First-principles data

monoclinic Nb1 S4 Sc1 [P2/c] by DFT-PBEsol → computed smallest direct gap 0.487 eV
rhombohedral indium sesquioxide by DFT-HSE06 → computed smallest direct gap 2.740 eV; vs observed: In2O3 (Ia-3): band gap 2.6 eV
trigonal Ge1 Se3 Sn2 [P3m1], biaxially strained by +0.8% in the (11-20) plane by DFT-r2SCAN → computed smallest direct gap 0.358 eV
tetragonal Ba1 Ca1 Te2 [P4/mmm], using the SrCaTe2 cell parameters by DFT-HSE06 → computed smallest direct gap 2.056 eV
hexagonal Mo1 Se4 W1 [P-6m2] by r2SCAN+D3(BJ) → computed smallest direct gap 1.359 eV; vs observed: Mo1 Se4 W1 (alloy, P63/mmc): smallest direct gap 1.56 eV (optical absorption at room temperature)
orthorhombic silver aluminum oxide by DD-r2SCANH → computed smallest direct gap 3.710 eV
rhombohedral Ge1 Pt2 Si1 Zr2 [R3m] by HSEsol → computed smallest direct gap 2.097 eV
orthorhombic Al3 B2 P5 [Imm2] by DFT-HSE06 → computed smallest direct gap 1.312 eV